Simulation summary

According to vdW-DF-cx, MgPtPd2 (P4/mmm) has a V/N of 15.1 Å3/atom.
At the GGA-PBEsol level, Cs3TaS2Se2 (Fmm2) shows a V/N of 37.6 Å3/atom.
According to r²SCAN, LaLuCN2O2 (P3m1) has a min. optical phonon freq. at Γ (imag. as negative) of 81.30 1/cm.
According to PBEsol+DMFT, Zr2TiAg (P42/mmc) has a theoretical band gap of 0.00 eV.
According to DD-r2SCANH, NaBeBi (P6_3/mmc) has a theoretical E_g (direct) of 1.565 eV.
At the HSE level, tetragonal zircon bismuth orthovanadate (I4_1/amd) (under uniaxial strain of +1.5% in the [001] direction) shows a theoretical E_g (direct) of 3.711 eV.
According to r²SCAN, CaMgAg (I4mm) has a ρλ along the c-axis of 15.95 10⁻¹⁶ Ω m².
According to PET-OMAD-S (machine-learned potential), α-NiS (P63/mmc) (remark: without LO-TO splitting) has a highest phonon wavenumber at q = 0 (without LO–TO splitting) of 285 1/cm. Measurements on NiS (R3m) find a highest zone-centre phonon of 370 cm⁻¹ (Raman).